Simulation summary

MoAl₆O₁₂ [R3̄], +1.12% shear strain between [11-20] and [1-100]; DFT (PBEsol); calculated min. direct gap: 2.510 eV
SnHfSi₂O₈ [I4̄m2]; hybrid DFT (HSE06); calculated min. direct gap: 4.631 eV
WMoSe4, sheet; HSEsol; calculated min. direct gap: 1.975 eV
cubic perovskite TiSrO₃, on the lattice of BaTiO3; HSEsol; calculated min. direct gap: 3.451 eV; vs measured: unstrained TiSrO3 (cubic perovskite, Pm-3m): smallest direct gap = 3.77 eV (single crystal, 300 K, spectroscopic ellipsometry)